DFT results

Task: estimate the PBEsol result for hexagonal La2O3 in P-3m1 (+2.4% biaxial strain in the (10-10) plane).
Answer: atomic volume 16.3 Å^3/atom
Experiment gives unstrained La2O3 (Ia-3) a volume of 18.62 Å³/atom (diffraction).

Q: What does sX-LDA give for Si7C in I-42m (pressurized to 5 GPa)?
A: The calculated Eg (direct) is 0.592 eV.

Q: What does MACE-MPA-0 (machine-learned potential) give for BaIrSiO6 in P312?
A: The atomic volume is 14.4 Å^3/atom.

Q: What does PBEsol give for CuIn2 in Fm-3m?
A: The density of electronic states g(E) within roughly 0.2 eV on either side of the Fermi level is 0.338 states/eV per atom, the average electron speed at the Fermi level is 12.71 10⁵ m/s, the modulus of rigidity (Hill average) is 32.17 GPa, the polycrystalline Young's modulus (Hill) is 83.80 GPa, the elastic modulus C11 is 112.0 GPa and the elastic modulus C12 is 50.11 GPa.

Q: What does r2SCAN give for ScAl4P5 in I-4?
A: The atomic volume is 21.6 Å^3/atom.

Q: What does HISS give for Ir2AuZn3 in Cmmm?
A: The calculated band gap is 0.00 eV.

Q: What does r2SCAN+D3(BJ) give for In2Sb2TeS3Se2 in Pm?
A: The directional harmonic mean hole mass ⟨1/mh*⟩⁻¹ is 0.567 m₀ and the highest Γ-point phonon frequency of the simulation cell is 337.9 cm⁻¹.

Task: estimate the PBEsol result for LaInSe2 in Amm2.
Answer: formation energy per atom -1.39 eV per atom

Q: What does rigid-ion Morse (force field) give for SnSiO4 in Pmmm?
A: The atomic volume is 10.2 Å^3/atom.

Q: What does PBEsol give for Zn3InSnSe2 in R-3m (keeping the Ni3InSnSe2 lattice)?
A: The average nearest-neighbor distance is 2.579 Å and the Zn-site bond length averaged over the 2 nearest neighbours is 2.524 Å.

Task: estimate the r2SCAN result for AgCuAl2O4 in P-6m2 ((0001) plane strained biaxially by -0.5%).
Answer: atomic volume 10.4 Å^3/atom

Q: What does PBEsol give for Lu4CNO2 in I4/mmm?
A: The B0 is 173 GPa.

Q: What does r2SCAN-L give for NiAgIn4 in P4/mmm (pressurized to 6 GPa)?
A: The density of electronic states g(E) within roughly 0.2 eV on either side of the Fermi level is 0.356 states/eV per atom.

Task: estimate the SevenNet-0 (machine-learned potential) result for YRhAgZn in F-43m.
Answer: formation energy per atom -0.44 eV per atom

Q: What does r2SCAN give for chromium ditelluride in Pa-3?
A: The net magnetization is 0.99 μ_B/atom.
Experiment gives CrTe2 (P-3m1) a saturation moment per atom of 0.7 μB (magnetisation).

Task: estimate the PET-OMat-S (machine-learned potential) result for Cd2MnS3 in P6_3mc ((11-20) plane strained biaxially by +3%) (remark: not the ground state).
Answer: softest optical mode frequency at q = 0 (negative if unstable) 26.14 cm⁻¹

Q: What does PBEsol+D3(BJ) give for Sr6AsN in C2/m (uniaxial strain ∥ [100]: -3%)?
A: The density of electronic states g(E) within roughly 0.2 eV on either side of the Fermi level is 0.833 states/eV per atom.

Q: What does r2SCAN give for diniobium carbide in Pnnm?
A: The electron-phonon coupling strength λ is 0.298 and the electronic mean free path at room temperature is 8.091 nm.

Q: What does vdW-DF3-opt1 give for Mg2Si2PSbAs2 in C2 ((001) plane strained biaxially by -3%)?
A: The atomic volume is 23.3 Å^3/atom.

Task: estimate the MS-B86bl result for NbPd2Pt in P4/mmm.
Answer: density of electronic states g(E) within roughly 0.2 eV on either side of the Fermi level 1.354 states/eV per atom and average electron speed at the Fermi level 2.447 10⁵ m/s

Task: estimate the HSE06 result for CuGePS in R3m.
Answer: calculated Eg (direct) 0.649 eV

Q: What does r2SCAN give for HfZr2As4 in I-42d?
A: The formation energy per atom is -1.02 eV per atom.

Task: estimate the HSE06 result for Ca4Pd4ZnHg in C2/m.
Answer: formation energy per atom -0.77 eV per atom

Q: What does r2SCAN give for NbRh2Sn in I4/mmm?
A: The lattice constant a is 4.094 Å, the c is 7.688 Å, the crystallographic density Dx is 10.76 g cm⁻³, the average nearest-neighbor distance is 2.808 Å and the average distance from Nb to its 12 nearest neighbors is 2.837 Å.